Simulation summary

ordered Zr₂PSe₀.₅S₁.₅ (space group Pm, #6) was studied in rVV10, where its average volume per atom equals 21.7 Å3/atom.
Ba₆Sr₂CaZn₃ (space group Cmm2, #35) was studied in r²SCAN+SOC, where its average volume per atom equals 45.3 Å3/atom.
Sc₂PC (space group R3̄m, #166) was studied in MACE-MPA-0 (machine-learned potential), where its average volume per atom equals 15.5 Å3/atom.
Within PBEsol+D3, AlGa3O4F4 (space group P3m1) is found to have an average volume per atom of 11.5 Å3/atom.
ZrPdSi₂ (space group R3̄m, #166) was studied in PET-OMat-S (machine-learned potential), where its average volume per atom equals 16.5 Å3/atom.
MgCd3SeTeS2 (space group Amm2) was studied in PBEsol, where its average volume per atom equals 27.4 Å3/atom.
Within r2SCAN, MnZn6CoN2 (space group I4/mmm) (remark: doubtful: the cell isn't fully relaxed) is found to have an average volume per atom of 13.0 Å3/atom.
Within PBEsol, anatase (TiO₂) is found to have an average volume per atom of 11.3 Å3/atom. Measurements on it find a volume of 11.36 Å³/atom (diffraction).
ordered Cd₀.₁₂₅Hg₀.₃₇₅Zn₀.₅Te (space group P3m1, #156) was studied in PET-OMat-S+D3(BJ) (machine-learned potential), where its average volume per atom equals 31.5 Å3/atom.
ordered PbSe₀.₆Te₀.₄ (space group Immm, #71) (at 2 GPa) was studied in r2SCAN, where its average volume per atom equals 30.4 Å3/atom.
Ta6O (space group C2/m) (at 5 GPa) was studied in MACE-MPA-0 (machine-learned potential), where its average volume per atom equals 16.4 Å3/atom.
Within LDA, Ba2SSe (space group R-3m) is found to have an average volume per atom of 32.7 Å3/atom.
Mo₅Pt₃ (space group Cmmm, #65) was studied in optB88-vdW, where its average volume per atom equals 15.5 Å3/atom.
Within PET-OMAD-S (machine-learned potential), In₃GaAl₂N₆ (space group P3m1, #156) (-2.4% biaxial strain in the (0001) plane) is found to have an average volume per atom of 12.6 Å3/atom.
Ruddlesden–Popper Sr₄Ti₃O₁₀ (-0.8% biaxial strain in the (110) plane) was studied in r2SCAN, where its average volume per atom equals 12.5 Å3/atom.
Within MS-PBEl, PtPN (space group P2₁3, #198) is found to have an average volume per atom of 12.2 Å3/atom.